[PBEsol] Au2HfAl (space group Fm-3m): D_calc = 14.23 g/cm^3, decomposition energy ΔEd (compound minus competing phases) = 33 meV per atom, N(EF) = 0.28 per eV per atom
[r²SCAN+rVV10] PtTlPb (space group P4/mbm), (310) surface: surface energy σ = 0.7 J m-2
[BEEF-vdW, on RPBE's structures] Ti2NbPt6 (301) surface (space group Immm), slab: large: ΔE_ads of H* (DFT, BEEF-vdW) = -0.28 eV
[r²SCAN+rVV10] Ga5O6N (10-10) surface (space group P63mc): ionization potential = 7.5 eV
[r²SCAN+rVV10] Sr3AlN3 (011) surface (space group C2/m): surface energy σ = 1.0 J m-2
[r2SCAN] ordered WTe0.5Se1.5 (space group R3m): D_calc = 8.70 g/cm^3, decomposition energy ΔEd (compound minus competing phases) = 20 meV per atom, cohesion energy = 4.77 eV atom⁻¹
[HSE06] Pr3VO7 (space group P63) (remark: 4f levels left out): calculated minimum direct band gap = 4.12 eV, calculated band-gap energy (incl. SOC) = 4.12 eV
[r2SCAN] KZnSiO2(BO3) (space group P212121): weighted surface energy γ̄ (Wulff shape) = 0.55 J m-2, largest {hkl} Wulff area fraction = 53 %, flatness of the equilibrium crystal shape = 1.42, elongation of the equilibrium crystal shape = 1.2, equilibrium crystal shape (ECS) sphericity Ψ = 0.85, energy of formation of a 5 nm nanocrystal = -2.372 eV atom⁻¹
[HSE06] Ca3WO6 (space group P21/c): high-frequency dielectric constant ε∞ = 3.79, wavenumber of the lowest optical phonon at the Γ point = 77 1/cm, maximum phonon frequency ω_max at Γ (with NAC) = 830 1/cm
[r2SCAN] TiW4N6 (space group C2221): calculated band-gap energy = 0.2 eV
[r²SCAN+U] Sr39LaCu15HgO64 (space group P1): D_calc = 5.56 g/cm^3, decomposition energy ΔEd (compound minus competing phases) = 50 meV per atom
[r2SCAN] Ti2AlC (space group R-3m): formation enthalpy = -0.7 eV atom⁻¹
[r²SCAN+rVV10] spinel cadmium aluminum sulfide: mean atomic volume = 19 A^3/atom; vs experiment: CdAl2S4 (I-4): volume = 22.82 Å³/atom (diffraction)
[r2SCAN] Hf5Zr3N2 (space group Ibam): formation enthalpy = -0.7 eV atom⁻¹
[r2SCAN] LiZn2AlS4 (230) surface (space group Pc): surface energy σ = 0.5 J m-2
[r²SCAN+rVV10] Hg2CdTe3 (space group Cc): calculated band-gap energy = 0.1 eV
[RPBE] low-temperature Ni3Sn2 (001) surface, slab: large: H adsorption energy (RPBE) = -0.59 eV, Cl adsorption energy (RPBE) = -0.83 eV, ΔE_H* − ΔE_Cl* (RPBE) = 0.24 eV
[r2SCAN] TiVRe10N6 (space group P-6m2): formation enthalpy = -0.4 eV atom⁻¹
[r²SCAN+rVV10] stannous telluride (space group Pnma): net spin moment = 0.0 μ_B/atom
[r2SCAN] MnFe (space group Pm-3m): formation enthalpy = 0.1 eV atom⁻¹
[r²SCAN+rVV10] ZnSnSbP (space group Cc): net spin moment = 0.0 μ_B/atom
[r²SCAN+rVV10] PbSnTe2 (space group P4/mmm): incompressibility = 46 GPa
[r²SCAN+rVV10] RbPb2Br5 (space group I4/mcm): net spin moment = 0.0 μ_B/atom
[r2SCAN] V15N16 (space group P-6m2): rigidity modulus = 265 GPa, modulus of elasticity = 636 GPa
[r²SCAN+U] PbV2O7 (space group P-1): D_calc = 4.05 g/cm^3
[r2SCAN] BiHf3N2 (space group P63/mmc): rigidity modulus = 55 GPa, modulus of elasticity = 148 GPa
[r2SCAN] Cu3MgGaSnO6 (100) surface (space group C2): surface energy σ = 0.9 J m-2
[r2SCAN] Hf2TiAlB4 (0001) surface (space group P63/mmc): surface energy σ = 2.0 J m-2
[r²SCAN+U+rVV10] cubic perovskite LaCuO3 (110) surface: surface energy σ = 1.4 J m-2
[r2SCAN] Sc2Hf4TaN8 (space group I4/mmm): rigidity modulus = 175 GPa, modulus of elasticity = 421 GPa
[r2SCAN] Lu5CdSc5SiO18 (010) surface (space group Pc): surface energy σ = 1.2 J m-2
[r2SCAN] Li2Pr2Ge3 (space group Cmcm) (remark: 4f moments left out): net spin moment = 0.0 μ_B/atom